Calculated properties

monoclinic SiO₂ [#4], at 4 GPa
functional: HISS
calculated minimum direct energy gap: 8.807 eV
experiment: SiO2 (P42/mnm) at ambient pressure: optical gap 8.75 eV (single crystal, 290 K, optical absorption threshold)

HfTe [I41md]
functional: r²SCAN
lowest Γ-point phonon frequency excluding acoustic modes (imaginary reported as negative): 92.84 cm^-1

monoclinic V₄Ni [#12], +3% biaxial strain parallel to (001), zero out-of-plane strain
functional: HSE
calculated VBM–CBM gap: 0.00 eV

orthorhombic Ru₂PtAl₃ [#65], at 4.5 GPa
functional: r²SCAN
lowest Γ-point phonon frequency excluding acoustic modes (imaginary reported as negative): 116.8 cm^-1

triclinic CuAl₇ [#2], in the AgAl₇ lattice
functional: r²SCAN
electron-phonon resistivity at 300 K: 6.3 μΩ·cm

monoclinic Sn₄S₅O [#8]
functional: rev-vdW-DF2
remark: doubtful: it includes the strain energy of another functional's geometry
energy relative to the composition-weighted average of Sn₂O₃ and Sn₂S₃ in their C2/m forms: 43.04 meV/atom

monoclinic Ti₂IClBr₄ [#6]
functional: rVV10
lowest Γ-point phonon frequency excluding acoustic modes (imaginary reported as negative): 45.75 cm^-1

tetragonal ordered Li₃Sb₀.₅As₀.₅ [#129], (2+2) SL
functional: r²SCAN
hole effective mass m_h* harmonically averaged over directions: 0.338 m₀

rhombohedral ordered SrS₀.₂₅Se₀.₇₅ [#166]
functional: r²SCAN
lowest Γ-point phonon frequency excluding acoustic modes (imaginary reported as negative): 62.54 cm^-1
relative permittivity ε_r (electronic contribution, averaged over directions): 4.592
directionally averaged long-wavelength refractive index: 2.143
signed birefringence (n_ε − n_ω): -0.002

KSe8 [I-4m2]
functional: r²SCAN
remark: doubtful: it relaxed to a cell whose proportions differ from the given one's by over 8%; without LO-TO splitting
ω_max(Γ): 340 cm^-1

monoclinic La₂MgScNi₄Ga₄ [#12]
functional: LDA
near-Fermi-level density of states (DOS, window half-width ≈ 0.4 eV): 0.751 states/eV per atom

Cs2Na2Mg4Sb3As [I4mm]
functional: optPBE-vdW
energy relative to the composition-weighted average of CsNaMg₂Sb₂ and CsNaMg₂As₂ in their P4mm forms: 14.21 meV/atom